Simulation summary

According to optB86b-vdW, WMo3S6Te2 (P3m1) has a calculated VBM–CBM gap of 0.35 eV. At the LAK level, In$_2$TaTi$_3$ (P4/mmm, tetragonal) (under 10 GPa) shows a DOS within ~0.2 eV of E$_F$ of 0.556 states/eV per atom. According to vdW-DF-C09, LaLuO$_2$ (R-3m, rhombohedral) has a calculated VBM–CBM gap of 0.00 eV. At the DFT (PBEsol) level, CsNa2TaS4 (I-42m) (remark: doubtful) shows a directionally averaged hole effective mass (harmonic mean) of 1.458 m_0. At the DFT (PBEsol) level, N$_6$Nb$_4$TaZr (P-6m2, hexagonal) shows a DOS within ~0.4 eV of E$_F$ of 0.252 states/eV per atom, a G$_H$ of 201.2 GPa, an E$_{VRH}$ of 501.8 GPa, an elastic stiffness coefficient c$_{11}$ of 602.0 GPa, an elastic stiffness coefficient c$_{12}$ of 212.8 GPa and an elastic stiffness coefficient c$_{13}$ of 172.0 GPa. At the HSE06 hybrid DFT level, Al$_2$GaInP$_4$ (Amm2, orthorhombic) shows a calculated minimum direct band gap of 2.204 eV. According to DFT (PBEsol), Mg3ZnTi2O8 (R-3m) has a Debye temperature from elastic constants of 654.2 K. According to DFT (PBEsol), V4Fe5CoAl2 (I4/mmm) has a DOS within ~0.4 eV of E$_F$ of 0.881 states/eV per atom, a spin polarisation of the electronic states near the Fermi level of 25.93 %, a G$_H$ of 115.1 GPa, an E$_{VRH}$ of 295.9 GPa, a highest Γ-point phonon frequency of the simulation cell of 388.1 1/cm and a largest atomic spin magnetic moment of 1.272 Bohr magnetons. At the r2SCAN meta-GGA level, Ti7In (Fm-3m) shows a density ρ of 5.273 g/cm3, an average nearest-neighbour interatomic distance of 2.926 Å, a length of lattice vector a of 8.275 Å and an average Ti-site bond length (12 nearest neighbors) of 2.926 Å. At the MACE-MPA-0 (machine-learned potential) level, MgO$_6$SnTiZn (R3, rhombohedral) shows an elastic stiffness coefficient c$_{44}$ of 37.36 GPa, a highest Γ-point phonon frequency of the simulation cell of 654.8 1/cm, a Poisson's ratio (Voigt–Reuss–Hill average) of 0.306, a v$_L$ (polycrystal) of 6.106 km s⁻¹, a polycrystalline transverse sound velocity of 3.227 km s⁻¹ and a Debye temperature from elastic constants of 478.0 K. At the r2SCAN meta-GGA level, Ti (P6/mmm) shows a DOS within ~0.2 eV of E$_F$ of 0.841 states/eV per atom and a ⟨v$_F$⟩ of 2.153 10⁵ m/s. According to DFT (PBEsol), IrNbTaTi (F-43m, cubic) (biaxially strained by -1% in the (001) plane) has a DOS within ~0.2 eV of E$_F$ of 0.718 states/eV per atom, a ⟨v$_F$⟩ of 3.747 10⁵ m/s, an E$_{strained}$ − E$_{unstrained}$ of 3.817 meV per atom and an average in-plane stress (tensile positive) of -4.018 GPa. According to SevenNet-l3i5 (machine-learned potential), CrRh3 (Pm-3m) has a V/N of 13.8 Å³/atom. At the HSE06 hybrid DFT level, Al$_2$As$_3$Ga$_4$Sb$_3$ (P3m1, trigonal) shows a calculated VBM–CBM gap of 0.54 eV. In experiments on Se2Sn (P-3m1) at ambient pressure, the thermal conductivity is 0.9 W/(m K) (single crystal, along c, 300 K, laser flash). At the r²SCAN+D3(BJ) level, CdI2-type Se$_2$Sn (under 1 GPa) (remark: doubtful) shows a lattice thermal conductivity κ$_L$ along c at room temperature of 1.995 W/m·K. According to optB86b-vdW, AuGeLaY (Amm2, orthorhombic) (lattice fixed to that of LaYRhGe) has a DOS within ~0.2 eV of E$_F$ of 0.638 states/eV per atom and a ⟨v$_F$⟩ of 3.402 10⁵ m/s.